Calculated properties

szomolnokite (FeSO4·H2O) [C2/c, #15]
functional: revPBE+D3
remark: D3 may have made this false
bulk modulus K: 49 GPa
experiment: bulk modulus = 45 GPa (high-pressure diffraction)

MgAl2O4 spinel [Fd-3m]
functional: PET-OMat (a learned potential that was trained on PBE), at its own relaxed structure and not DFT's
enthalpy of formation: -2.97 eV atom⁻¹
experiment: formation enthalpy = -552.6 kcal/mol (spinel, 298.15 K, equilibrium)

Pb3O4 [P42/mbc, #135], geometry optimized with r2SCAN
functional: evGW0
calculated E_g^dir: 2.71 eV

half-Heusler TiNiSn [F-43m]
functional: PBE0
average volume per atom: 16.9 Å^3/atom
experiment: volume = 17.47 Å³/atom (diffraction)

YBCO (Ba2YCu3O7)
functional: DFT-LDA
G (polycrystalline average): 69.2 GPa
effective isotropic Young modulus Y: 180 GPa
isotropic Poisson's ratio: 0.298
elastic stiffness constant C11: 258 GPa
elastic stiffness constant C12: 146 GPa
elastic stiffness constant C13: 87.1 GPa
experiment: shear modulus = 38.5 GPa (291 K, bulk YBCO with microcracks), Young's modulus = 157.9 GPa (powder, 0 K, ultrasonic pulse-echo), Poisson's ratio = 0.21 (ceramic, oxygen content 7-x)

BaNiF4 [Cmc21]
functional: HSEsol
remark: in its own antiferromagnetic order
magnetization M: 0.00 Bohr magnetons per atom

Y3Fe5O12 [Ia-3d]
functional: HSEsol
magnetization M: 0.25 Bohr magnetons per atom
experiment: saturation moment per atom = 0.248 μB (garnet, magnetisation versus temperature)

cubic BaTiO3 [Pm-3m]
functional: r2SCAN+rVV10
cohesive energy: 6.62 eV atom⁻¹

Cr3Si [Pm-3n]
functional: r2SCANh
remark: in its own antiferromagnetic order
magnetization M: 0.00 Bohr magnetons per atom

Mn2Nb [P63/mmc, #194]
functional: AM05
magnetization M: 0.00 Bohr magnetons per atom

rock-salt EuTe
functional: r2SCAN meta-GGA
elastic stiffness constant C33: 96.1 GPa

YbAs [Fm-3m]
functional: SCAN
enthalpy of formation: -1.30 eV atom⁻¹
experiment: formation enthalpy = -61.8 kcal/mol (NaCl structure)

SrGa2O4 [P21/c]
functional: B3LYP
static dielectric constant: 10.3
experiment: static permittivity = 9.2 (ceramic, microwave frequency, sintered at 1275 C)

CsCl-type AuCs
functional: r2SCANh
enthalpy of formation: -0.36 eV atom⁻¹

PdCoO2 delafossite
functional: MS2, Reuss's bound, as under hydrostatic pressure
bulk modulus K: 223 GPa
experiment: bulk modulus = 224 GPa (3-layer polytype, powder, high-pressure XRD to 10 GPa)

wurtzite InN
functional: BEEF-vdW, with its ensemble's spread
enthalpy of formation: 0.15 eV atom⁻¹
experiment: formation enthalpy = -21 kJ/mol (wurtzite, 298 K)

hexagonal Pd2Ge [P-62m]
functional: rVV10
average volume per atom: 15.9 Å^3/atom

AlTi2C MAX phase
functional: DFT-LDA
enthalpy of formation: -0.76 eV atom⁻¹

alpha-As2Te3 [C2/m, #12]
functional: HSE06+D3
bulk modulus K: 40 GPa
experiment: bulk modulus = 24 GPa (powder, high-pressure X-ray diffraction)

antifluorite Li2Te
functional: BEEF-vdW
average volume per atom: 23.2 Å^3/atom
experiment: volume = 22.93 Å³/atom (diffraction)

orthorhombic GeS2
functional: r2SCAN meta-GGA
unit-cell edge length a: 11.637 angstrom
lattice parameter b: 22.697 angstrom
c-axis lattice parameter: 7.318 angstrom
experiment: a = 11.66, b = 22.34, c = 6.86 Å (diffraction, on the paper's own axes)

LaCsP4O12 [P21, #4], geometry optimized with r2SCAN
functional: G0W0@r2SCAN
calculated E_g^dir: 9.17 eV

Fe4CaSb12 [Im-3, #204]
functional: DFT-LDA
enthalpy of formation: -0.21 eV atom⁻¹

BaMn2P2 [I4/mmm]
functional: r2SCAN meta-GGA
remark: in its own antiferromagnetic order
magnetization M: 0.00 Bohr magnetons per atom